Calculated properties

Fe1 Ge3 Mn2 (#65) by GGA-PBEsol => computed band gap E$_{g}$ 0.00 eV
SrCuGa2Al (I-4m2), (100) surface, 8.4 Å film by GGA-PBEsol => computed band gap E$_{g}$ 0.00 eV
N4 Zr3 (#166), (11$\bar{2}$0) surface, slab thickness = 6.8 Å by HISS => computed band gap E$_{g}$ 2.63 eV [lab value: bulk N4 Zr3 (phase not stated): band gap = 2.2 eV (approximate value)]
Ge2 Ir1 Ti2 (#128), (100) surface, slab thickness = 12.8 Å by HSE => computed band gap E$_{g}$ 0.00 eV
ScAu2Al (Fm-3m) by DFT-LDA => computed band gap E$_{g}$ 0.00 eV [lab value: band gap = 0 eV (a metal, no gap)]
Al1 Cl1 Hg1 S1 (#156) by HSE => computed band gap E$_{g}$ 2.03 eV
K1 Na1 Se2 Zn1 (#15), (001) surface, slab thickness = 5.4 Å by r²SCAN => computed band gap E$_{g}$ 2.50 eV
Cd3 S2 Se1 (#186), (10$\bar{1}$0) surface, slab thickness = 3.6 Å by HSE => computed band gap E$_{g}$ 2.79 eV
Sc3GaO (Cmcm), (110) surface, 6.4 Å film by r2SCAN+D3(BJ)-ATM => computed band gap E$_{g}$ 0.00 eV
Ag1 Al1 S2 (#156) by HSE => computed band gap E$_{g}$ 2.87 eV [lab value: Ag1 Al1 S2 (I-42d): band gap = 3.13 eV (single crystal, room-temperature gap)]
Fe3 Mn1 Ni1 (#160), (11$\bar{2}$0) surface, slab thickness = 6.1 Å by HSE12s => computed band gap E$_{g}$ 0.00 eV
Y2Ga3ScN6 (C2) by HSE => computed band gap E$_{g}$ 2.64 eV
Pb3 S2 Se1 (#15), (010) surface, slab thickness = 19.0 Å by r²SCAN => computed band gap E$_{g}$ 0.45 eV
B2 Co1 La1 Ru1 (#119), (100) surface, slab thickness = 7.5 Å by HISS+SOC => computed band gap E$_{g}$ 0.00 eV
Fe3 Si1 W2 (#194), (10$\bar{1}$0) surface, slab thickness = 12.2 Å by HSE => computed band gap E$_{g}$ 0.00 eV
Hf4 Pt1 S10 (#12), sheet, 1 monolayer by HSE06+D3(BJ) => computed band gap E$_{g}$ 2.06 eV